{"compound": "Ir8Li3HgGe4", "space_group": "I4/mmm", "method": "DFT-r2SCAN", "volume [Å³/atom]": 14}
{"compound": "Ti3Sn", "space_group": "No. 221", "system": "+0.8% biaxial strain parallel to (001)", "method": "DFT-HSE06", "volume [Å³/atom]": 18}
{"compound": "Hf2ZrSn2Se10", "space_group": "No. 164", "system": "-1% biaxial strain parallel to (0001)", "method": "r²SCAN+D3(BJ)", "volume [Å³/atom]": 25}
{"compound": "Al3S4", "space_group": "No. 65", "method": "DFT-PBEsol", "volume [Å³/atom]": 17}
{"compound": "C20F18N4", "space_group": "No. 2", "method": "PET-MAD-S 1.6+D3(BJ) (machine-learned potential)", "volume [Å³/atom]": 12}
{"compound": "gray arsenic", "system": "+3% strain applied along the [11-20] axis", "method": "DFT (LDA)", "volume [Å³/atom]": 21, "measured": "unstrained As (R-3m): volume 21.53 Å³/atom (diffraction)"}
{"compound": "InAl2B2As5", "space_group": "C2", "system": "Cm order with 53% unlike pairs", "method": "DFT-HSE06", "volume [Å³/atom]": 20}
{"compound": "ordered Sc0.2In0.6Al0.2N", "space_group": "No. 44", "system": "+2% biaxial strain parallel to (001)", "method": "DFT-r2SCAN", "volume [Å³/atom]": 14}